Computed values

1. CoNiSi2 (#11), superlattice period 4 + 4: r2SCAN DOS within ~0.4 eV of E_F 0.268 states/eV per atom, spin polarization around the Fermi energy -25.66 %, maximum local spin moment 0.590 μ_B
2. HfNbS2Te2 (#156): r2SCAN+rVV10 DOS within ~0.4 eV of E_F 0.465 states/eV per atom, G_H 23.46 GPa, Young's modulus E in the Hill approximation 57.18 GPa, elastic stiffness c11 108.5 GPa, elastic stiffness c12 22.33 GPa, elastic stiffness c13 10.12 GPa
3. ordered ZrSnS2Se1.5Te0.5 (#156), superlattice period 2 + 2: r2SCAN+D3(BJ) volumetric mass density 5.043 g/cm^3, mean nearest-neighbour distance 2.646 Å, unit-cell edge length a 3.758 Å, lattice constant c 24.57 Å, mean Sn–neighbor distance (6 nearest neighbors) 2.695 Å, mean Zr–neighbor distance (6 nearest neighbors) 2.634 Å
4. MnTe (#225): LDA (remark: not the ground state) DOS within ~0.4 eV of E_F 0.989 states/eV per atom, spin polarization around the Fermi energy -51.87 %, maximum local spin moment 3.778 μ_B; vs experiment: MnTe (hexagonal NiAs type, P63/mmc): ordered moment = 4.8 μB (for Mn, neutron diffraction)